{"formula": "strontianite (SrCO3)", "sg": "Pnma, no. 62", "xc": "an estimate of Ce³⁺'s light (PBEsol ΔSCF and a learned potential's force constants, scaled to measurement)", "estimated Ce³⁺ 5d→4f emission energy [eV]": 3.36}
{"formula": "rhombohedral NaBa3TaO6", "sg": "R-3c, no. 167", "xc": "an estimate of Ce³⁺'s light (r2SCAN+U ΔSCF and a learned potential's force constants, scaled to measurement)", "estimated Ce³⁺ 5d→4f emission energy [eV]": 2.72}
{"formula": "monoclinic Ba2MgSi2O7", "xc": "an estimate of Ce³⁺'s light (r2SCAN+U ΔSCF and a learned potential's force constants, scaled to measurement)", "estimated Ce³⁺ 5d→4f emission energy [eV]": 3.61}
{"formula": "Gd2O3", "sg": "Ia-3", "xc": "an estimate of Ce³⁺'s light (PBEsol ΔSCF and a learned potential's force constants, scaled to measurement)", "estimated Ce³⁺ 5d→4f emission energy [eV]": 2.24}
{"formula": "orthorhombic Sr2OI2", "sg": "Ibam, no. 72", "xc": "an estimate of Ce³⁺'s light (PBEsol ΔSCF and a learned potential's force constants, scaled to measurement)", "estimated Ce³⁺ 5d→4f emission energy [eV]": 2.85}
{"formula": "trigonal Ca3Al3SbSi2O14", "sg": "P321, no. 150", "xc": "an estimate of Ce³⁺'s light (PBEsol ΔSCF and a learned potential's force constants, scaled to measurement)", "estimated Ce³⁺ 5d→4f emission energy [eV]": 3.07}
{"formula": "hexagonal BaAl2O4", "sg": "P63, no. 173", "xc": "an estimate of Ce³⁺'s light (r2SCAN+U ΔSCF and a learned potential's force constants, scaled to measurement)", "remark": "in a strongly distorted host", "estimated Ce³⁺ 5d→4f emission energy [eV]": 3.66}
{"formula": "monoclinic KSr2Si4O10F", "sg": "P21/c, no. 14", "xc": "an estimate of Ce³⁺'s light (r2SCAN+U ΔSCF and a learned potential's force constants, scaled to measurement)", "estimated Ce³⁺ 5d→4f emission energy [eV]": 3.62}
{"formula": "kilchoanite (Ca3Si2O7)", "xc": "an estimate of Ce³⁺'s light (r2SCAN+U ΔSCF and a learned potential's force constants, scaled to measurement)", "estimated Ce³⁺ 5d→4f emission energy [eV]": 3.09}
{"formula": "Ba2CaTeO6", "sg": "Fm-3m", "xc": "an estimate of Ce³⁺'s light (r2SCAN+U ΔSCF and a learned potential's force constants, scaled to measurement)", "estimated Ce³⁺ 5d→4f emission energy [eV]": 3.11}
{"formula": "LaMgGa3O7", "sg": "Cmm2", "xc": "an estimate of Ce³⁺'s light (r2SCAN+U ΔSCF and a learned potential's force constants, scaled to measurement)", "estimated Ce³⁺ 5d→4f emission energy [eV]": 2.83}
{"formula": "tetragonal SrMg3SiN4", "sg": "I41/a, no. 88", "xc": "an estimate of Ce³⁺'s light (r2SCAN+U ΔSCF and a learned potential's force constants, scaled to measurement)", "estimated Ce³⁺ 5d→4f emission energy [eV]": 2.31}
{"formula": "orthorhombic CaLaGa3O7", "sg": "Cmm2, no. 35", "xc": "an estimate of Ce³⁺'s light (r2SCAN+U ΔSCF and a learned potential's force constants, scaled to measurement)", "estimated Ce³⁺ 5d→4f emission energy [eV]": 3.12}
{"formula": "orthorhombic Ba2TeBr2", "sg": "Pnma, no. 62", "xc": "an estimate of Ce³⁺'s light (r2SCAN+U ΔSCF and a learned potential's force constants, scaled to measurement)", "estimated Ce³⁺ 5d→4f emission energy [eV]": 2.84}
{"formula": "high-temperature BaSiO3", "xc": "an estimate of Ce³⁺'s light (PBEsol ΔSCF and a learned potential's force constants, scaled to measurement)", "estimated Ce³⁺ 5d→4f emission energy [eV]": 3.39}
{"formula": "orthorhombic Y3O4Br", "sg": "Cmcm, no. 63", "xc": "an estimate of Ce³⁺'s light (r2SCAN+U ΔSCF and a learned potential's force constants, scaled to measurement)", "estimated Ce³⁺ 5d→4f emission energy [eV]": 3.21}
{"formula": "tetragonal NaGdO2", "sg": "I41/amd, no. 141", "xc": "an estimate of Ce³⁺'s light (PBEsol ΔSCF and a learned potential's force constants, scaled to measurement)", "estimated Ce³⁺ 5d→4f emission energy [eV]": 2.83}
{"formula": "norsethite BaMg(CO3)2", "sg": "R-3c, no. 167", "xc": "an estimate of Ce³⁺'s light (PBEsol ΔSCF and a learned potential's force constants, scaled to measurement)", "estimated Ce³⁺ 5d→4f emission energy [eV]": 3.64}
{"formula": "orthorhombic La2MgO2Se2", "sg": "Ibam, no. 72", "xc": "an estimate of Ce³⁺'s light (r2SCAN+U ΔSCF and a learned potential's force constants, scaled to measurement)", "estimated Ce³⁺ 5d→4f emission energy [eV]": 2.45}
{"formula": "Na3GdI3Br3", "sg": "Cm", "xc": "an estimate of Ce³⁺'s light (r2SCAN+U ΔSCF and a learned potential's force constants, scaled to measurement)", "estimated Ce³⁺ 5d→4f emission energy [eV]": 3.15}
{"formula": "Ca6HfO8", "sg": "Fm-3m", "xc": "an estimate of Ce³⁺'s light (r2SCAN+U ΔSCF and a learned potential's force constants, scaled to measurement)", "estimated Ce³⁺ 5d→4f emission energy [eV]": 2.30}
{"formula": "Ca4MgAl2Si3O14", "sg": "P1", "xc": "an estimate of Ce³⁺'s light (r2SCAN+U ΔSCF and a learned potential's force constants, scaled to measurement)", "estimated Ce³⁺ 5d→4f emission energy [eV]": 3.17}
{"formula": "Sr2P2Se6", "sg": "P21/c", "xc": "an estimate of Ce³⁺'s light (PBEsol ΔSCF and a learned potential's force constants, scaled to measurement)", "estimated Ce³⁺ 5d→4f emission energy [eV]": 2.58}
{"formula": "triclinic Sr3Al3N5", "sg": "P-1, no. 2", "xc": "an estimate of Ce³⁺'s light (r2SCAN+U ΔSCF and a learned potential's force constants, scaled to measurement)", "estimated Ce³⁺ 5d→4f emission energy [eV]": 1.89}
{"formula": "orthorhombic Y3O4Cl", "sg": "Cmcm, no. 63", "xc": "an estimate of Ce³⁺'s light (PBEsol ΔSCF and a learned potential's force constants, scaled to measurement)", "estimated Ce³⁺ 5d→4f emission energy [eV]": 3.08}
{"formula": "BaAl(BO3)F2", "sg": "P-62c", "xc": "an estimate of Ce³⁺'s light (r2SCAN+U ΔSCF and a learned potential's force constants, scaled to measurement)", "estimated Ce³⁺ 5d→4f emission energy [eV]": 4.31}
{"formula": "trigonal BaGe4O9", "sg": "P321, no. 150", "xc": "an estimate of Ce³⁺'s light (r2SCAN+U ΔSCF and a learned potential's force constants, scaled to measurement)", "estimated Ce³⁺ 5d→4f emission energy [eV]": 3.84}
{"formula": "cubic Gd3Al5O12", "sg": "Ia-3d, no. 230", "xc": "an estimate of Ce³⁺'s light (r2SCAN+U ΔSCF and a learned potential's force constants, scaled to measurement)", "estimated Ce³⁺ 5d→4f emission energy [eV]": 2.19}
{"formula": "BaSi2O5", "sg": "Pnma", "xc": "an estimate of Ce³⁺'s light (PBEsol ΔSCF and a learned potential's force constants, scaled to measurement)", "estimated Ce³⁺ 5d→4f emission energy [eV]": 3.87}
{"formula": "rhombohedral Ca2YSbO6", "sg": "R-3, no. 148", "xc": "an estimate of Ce³⁺'s light (r2SCAN+U ΔSCF and a learned potential's force constants, scaled to measurement)", "estimated Ce³⁺ 5d→4f emission energy [eV]": 2.36}
{"formula": "BaMg2Ga2N4", "sg": "Cm", "xc": "an estimate of Ce³⁺'s light (PBEsol ΔSCF and a learned potential's force constants, scaled to measurement)", "estimated Ce³⁺ 5d→4f emission energy [eV]": 2.46}
{"formula": "Ba5Sc6O14", "sg": "Cmc21", "xc": "an estimate of Ce³⁺'s light (r2SCAN+U ΔSCF and a learned potential's force constants, scaled to measurement)", "estimated Ce³⁺ 5d→4f emission energy [eV]": 2.62}